According to HSE06+D3, KLaSn3Te5 in R3m has a formation energy of -0.8 eV per atom.

According to r2SCAN+rVV10, CsKSn2O3 in R-3m has a modulus of rigidity (G) of 19 GPa and an E of 49 GPa.

According to DFT-r2SCAN, CuAsTe in Pnma has a formation energy of -0.1 eV per atom.

According to r2SCANh, of the electrons alone, at long wavelengths, Na₃AgAu₂Se₃ in C2/m has a birefringence of 0.532 and a refr. index of 2.166.

At the DFT-PBEsol level, TiAl₇ in P4/mmm shows a logarithmic average phonon frequency ω_log of 22.4 meV, a London magnetic penetration depth of the defect-free crystal of 44 nm, an intrinsic coherence length ξ0 of 94 nm, a relative width of the superconducting gap distribution on the Fermi surface of 53 % and a λ⟨ω²⟩ of 454 meV².

At the DFT-r2SCAN level, Cs3CuSnTe4 in P212121 shows a formation energy of -0.8 eV per atom.

According to DFT-r2SCAN, Fe₂PtCu in P4/mmm has a magnetic moment per atom of 1.6 Bohr magnetons per atom.

According to DFT-HSE06, Fe2ZnGa4Ge in Pnnm has a computed bandgap of 0.8 eV.

At the Boltzmann equation in r2SCAN+rVV10 level, Cs2InGaTe4 in Cc shows a proportion of κ_lat due to interband phonon tunnelling at room temperature (r2SCAN with vdW interactions) of 48 %, a ratio of largest to smallest principal lattice thermal conductivity at room temperature from the phonon Boltzmann equation at the r²SCAN level of 1.69, a lattice thermal conductivity along the least conductive direction at room temperature (BTE, r2SCAN) of 0.18 W/mK, a mean relative phonon linewidth at room temperature (dispersion-corrected r2SCAN) of 6.0 % and an isotropic average of the lattice thermal conductivity tensor at room temperature (Boltzmann transport, r2SCAN meta-GGA) of 0.26 W/mK.

At the DFT-r2SCAN level, BaSr₃Sc₂Ta₂O₁₂ in Pn3̄ shows a D_calc of 6.50 g/cm3, an energy relative to the most stable decomposition products of 8 meV atom⁻¹ and a crystal binding energy relative to isolated atoms of 6.77 eV per atom.

Experimentally, CaTe (Fm-3m) has a volume of 31.93 Å³/atom (diffraction). According to DFT-r2SCAN, rock-salt calcium telluride in Fm3̄m has a mean atomic volume of 32 Å³ per atom.

At the r2SCAN+rVV10 level, Tl3GeTe3 in R-3 shows a mean atomic volume of 36 Å³ per atom.

According to DFT-r2SCAN, Ca₂AgTaO₆ in P2₁/m has a magnetic moment per atom of 0.0 Bohr magnetons per atom.

At the DFT-r2SCAN level, MgTi3N4 in R-3m shows a 555 nm reflectivity contrast between light polarizations of 5 points.

In the lab, NOF (solid) shows a density of 1.719 g/cm³ (solid, below melting point). According to HSE06+D3, nitrosyl fluoride in P2₁2₁2₁ has a computed minimum vertical gap between the valence and conduction bands of 5.50 eV, a D_calc of 1.65 g/cm3 and an energy relative to the most stable decomposition products of 4 meV atom⁻¹.

According to DFT-r2SCAN, Cs₂SnBr₂F₄ in I4/mmm has a mean atomic volume of 26 Å³ per atom.

According to DFT-r2SCAN, V₃BN in Pnma has a D_calc of 6.00 g/cm3, an energy relative to the most stable decomposition products of 52 meV atom⁻¹, a crystal binding energy relative to isolated atoms of 5.97 eV per atom and an electronic DOS g(EF) of 0.50 per eV per atom.

At the DFT-r2SCAN level, Cu₇MgGe₈O₂₄ in P2/m shows a D_calc of 4.89 g/cm3, an energy relative to the most stable decomposition products of 36 meV atom⁻¹ and a crystal binding energy relative to isolated atoms of 4.69 eV per atom.

According to DFT-r2SCAN, Ta₄Ru₂C in Fd3̄m has a B0 of 268 GPa.

According to r2SCAN+rVV10, Ba₂Pr₃Cu₄ in Immm (remark: 4f moments left out) has a maximum on-site magnetic moment of 0.10 Bohr magnetons, a spontaneous magnetization of 0.00 T, a magnitude of the spin polarisation of the Fermi-level density of states of 0.00 % and a magnetic energy difference ΔE = E_other − EFM (lowest-energy other order) of -57 meV per magnetic atom.

At the DFT-r2SCAN level, KGaTe2 in I4/mcm shows a mean atomic volume of 33 Å³ per atom.

According to DFT-HSE06, KBaBiUO7 in Imma has a formation energy of -2.4 eV per atom.

According to HSE06+D3, MgGe₂Si₂Se₂ in R3̄m has a mean atomic volume of 21 Å³ per atom.

In the lab, In2Te3 (F-43m) shows a density of 5.8 g/cm³. At the rev-vdW-DF2 level, Bi2Te3-type In2Te3 in R-3m shows a D_calc of 6.61 g/cm3, an energy relative to the most stable decomposition products of 24 meV atom⁻¹ and an electronic DOS g(EF) of 0.25 per eV per atom.

At the r2SCANh level, ZnAlON in Pmc2₁ shows a formation energy of -1.7 eV per atom.

According to r2SCAN, calibrated, Cs2FeO4 in Pnma has an isomeric shift of the ⁵⁷Fe Mössbauer line of -1.01 mm/s.

At the r2SCAN+rVV10 level, the ThBi₂ (001) surface in P4/nmm shows a specific surface energy of 0.8 J m⁻².

At the DFT-r2SCAN level, Sr₆La₃Ga₂GeV₆O₂₇ in P3̄1m (remark: the magnetic order is undecided) shows a magnetic moment per atom of 0.2 Bohr magnetons per atom.

At the DFT-r2SCAN level, Y2ThRu6 in C2/c shows a D_calc of 10.43 g/cm3, a crystal binding energy relative to isolated atoms of 6.08 eV per atom and an electronic DOS g(EF) of 0.90 per eV per atom.

According to DFT-r2SCAN, LiBaAlTe₃ in Cmcm has a B0 of 26 GPa.

According to r2SCAN+rVV10, averaged at 300 K, Ba₃Sn₂O₅S₂ in P4/mmm has a ⟨mh*⟩ of 0.96 m0.

At the r2SCAN+rVV10 level, BeSiB2S6 in C2 shows a formation energy of -0.6 eV per atom.